DFT results

NaCl-type sodium iodide, 3 GPa; GW (G0W0 from PBE); computed direct band gap 5.949 eV [experiment: NaI (Fm-3m) at ambient pressure: band gap = 5.9 eV (300 K, Tl-activated scintillator)]
MgZnO2 in R-3m, -3% biaxial strain in the (0001) plane; HSE06@PBE; computed direct band gap 5.053 eV [experiment: MgZnO2 (alloy, P63mc): band gap = 4.5 eV (film)]
cubic Li3Bi in Fm-3m; GW (G0W0 from PBE); computed direct band gap 1.681 eV
Ga6In2Te3Se5 in P3m1; LDA; computed direct band gap 0.293 eV
Ga3AlO6 in Cm, +1% biaxial strain in the (001) plane; PBE; computed direct band gap 2.340 eV [experiment: Al0.5Ga1.5O3 (alloy, monoclinic beta, C2/m): band gap = 5.15 eV (film, XPS energy loss onset)]
Mo2SeTe3 in P3m1, -0.5% biaxial strain in the (0001) plane; GW (G0W0 from PBE); computed direct band gap 1.149 eV
BiSnSbTe4, two-dimensional structure, biaxial in-plane strain ε = +3%; PBEsol; computed direct band gap 0.812 eV
potassium metaphosphate in R3m, 2 GPa; LAK; computed direct band gap 3.931 eV
germanium disulfide in Ibam, lattice fixed to that of SiS2; PBEsol0; computed direct band gap 3.705 eV
Pb3HfZr2O9 in P4/mmm; HSE06@PBE; computed direct band gap 3.506 eV
YScN2 in R-3m; SCAN; computed direct band gap 1.070 eV
In4TeSe2S, sheet; r²SCAN; computed direct band gap 2.024 eV
tin monoxide in Cmce; HSE06@PBE; computed direct band gap 2.397 eV [experiment: SnO (P4/nmm): smallest direct gap = 2.27 eV]
antimony trioxide, two-dimensional structure; PBEsol; computed direct band gap 2.905 eV
Al4TeSeS2 in P3m1, biaxially strained by +0.5% in the (0001) plane; r2SCAN+D3(BJ); computed direct band gap 1.836 eV
3R-MoSSe in R3m, biaxially strained by -3% in the (0001) plane; PBE+D3(BJ); computed direct band gap 1.791 eV